formula & symmetry & case & theory & remark & result & experimental value \\
\hline
PbMgSSe & P4/mmm & - & r2SCAN meta-GGA & - & formation energy -1.0 eV per atom & - \\
CaRuO₂Se & P4/mmm & - & GGA-PBE & - & formation energy -1.2 eV per atom & - \\
Pb₂TiHfO₆ & P4/mmm & - & GGA-PBE & - & hole mass (harmonic mean over directions) 0.467 m_e & - \\
ordered Sc₀.₇₅Al₀.₂₅N & R3̄m & - & GGA-PBEsol & - & lattice constant a 3.100 Å; lattice constant c 60.41 Å; density 4.317 g/cm³; mean distance to the nearest neighbour 2.176 Å; shortest distance from Al to its first shell of neighbours 2.113 Å; longest distance from Al to its first shell of neighbours 2.115 Å & - \\
SiO2 & Ima2 & - & Tersoff (force field) & - & volume 19 Å³ per atom & SiO2 (P3221): volume 12.56 Å³/atom (diffraction) \\
Li₃TiFe₄O₈ & P1̄ & - & r2SCAN meta-GGA & - & largest spin moment on one atom 3.860 μB & - \\
Sc₃InGa₂N₆ & C2/c & - & LAK & doubtful: it includes the strain energy of another functional's geometry & formation energy -1.0 eV per atom & - \\
W₂MoS₄Se₂ & - & two-dimensional crystal, +1% in-plane biaxial strain & PET-MAD-S 1.6+D3(BJ) (machine-learned potential) & - & energy relative to the unstrained cell 3.199 meV/atom; mean in-plane stress, positive in tension 1.692 N/m & - \\
LaBi₂Pb & P4/mmm & - & PET-OMat-S (machine-learned potential) & - & formation energy -0.5 eV per atom & - \\
ScAl₂Sb₃ & P6̄m2 & - & GGA-PBEsol & - & lowest optical phonon at the zone centre (negative if imaginary) 60.42 cm⁻¹ & - \\
Ag₂BiSbO₆ & R3 & - & PBE+D3 & doubtful: the average over energy may be far from the value at the Fermi level itself, and can even change the other way & density of states within about 0.2 eV of the Fermi level 0.150 states/eV per atom & - \\
Zr₂Nb₆C₃N₅ & P3m1 & +3% (0001) biaxial strain, out-of-plane dimension fixed & GGA-PBE & - & density of states within about 0.4 eV of the Fermi level 0.562 states/eV per atom; mean in-plane stress, positive in tension 14.33 GPa & - \\